Computed values

formula	symmetry	method	result	measured
BaFe2ZrO6	R3	GGA-PBEsol	density 6.032 g/cm³; mean distance to the nearest neighbour 2.024 Å; lattice constant a 5.419 Å; lattice constant c 14.16 Å; mean distance from the Zr site to its 6 nearest neighbours 2.121 Å	-
indium scandium aluminum arsenide (In₂ScAlAs₄)	#156	GGA-PBEsol	density 4.662 g/cm³; mean distance to the nearest neighbour 2.562 Å; lattice constant a 4.224 Å; lattice constant c 13.86 Å; mean distance from the Sc site to its 4 nearest neighbours 2.607 Å	-
LaScTaNbO₈	#3	r²SCAN	density 6.329 g/cm³; mean distance to the nearest neighbour 1.973 Å; lattice constant a 5.109 Å; lattice constant b 5.721 Å; lattice constant c 5.271 Å; β of the conventional cell 93.98 °	-
CsCl-type MgSc	-	r²SCAN	density 2.469 g/cm³; mean distance to the nearest neighbour 3.116 Å; lattice constant a 3.598 Å; mean distance from the Sc site to its 8 nearest neighbours 3.116 Å	a = 3.597 Å (experiment quoted from Pearson's Handbook)
La2RuAlO6	P4/mmm	GGA-PBE	density 7.026 g/cm³; mean distance to the nearest neighbour 2.083 Å; lattice constant a 3.901 Å; lattice constant c 7.796 Å; mean distance from the Ru site to its 6 nearest neighbours 1.977 Å	-
indium gallium nitride (InGaN₂)	#115	DFT-LDA	density 6.794 g/cm³; mean distance to the nearest neighbour 1.997 Å; lattice constant a 3.309 Å; lattice constant c 4.746 Å; mean distance from the N site to its 4 nearest neighbours 2.039 Å	-
TaVO5	P4/nmm	GGA-PBEsol	density 5.668 g/cm³; mean distance to the nearest neighbour 1.739 Å; lattice constant a 6.789 Å; lattice constant c 3.965 Å; mean distance from the V site to its 6 nearest neighbours 2.250 Å	-
matlockite-type PbFBr	-	GGA-PBE	density 6.684 g/cm³; mean distance to the nearest neighbour 2.861 Å; lattice constant a 4.824 Å; lattice constant c 6.535 Å; mean distance from the F site to its 4 nearest neighbours 2.724 Å	a = 4.18, c = 7.59 Å
InBNSb	P3m1	r²SCAN	density 6.237 g/cm³; mean distance to the nearest neighbour 1.901 Å; lattice constant a 3.621 Å; lattice constant c 6.130 Å; mean distance from the B site to its first shell of neighbours 1.531 Å	-
WHfCSi	#160	r²SCAN	density 11.74 g/cm³; mean distance to the nearest neighbour 2.290 Å; lattice constant a 3.243 Å; lattice constant c 18.75 Å; mean distance from the Hf site to its 3 nearest neighbours 2.245 Å	-
molybdenum titanium sulfide (MoTiS₄)	#65	r²SCAN	density 3.949 g/cm³; mean distance to the nearest neighbour 2.369 Å; lattice constant a 8.229 Å; lattice constant b 8.374 Å; lattice constant c 3.320 Å; mean distance from the Ti site to its 6 nearest neighbours 2.403 Å	-
silver sulfide (AgS₃)	#229	GGA-PBE	density 4.823 g/cm³; mean distance to the nearest neighbour 2.599 Å; lattice constant a 5.199 Å; mean distance from the S site to its 6 nearest neighbours 2.599 Å	-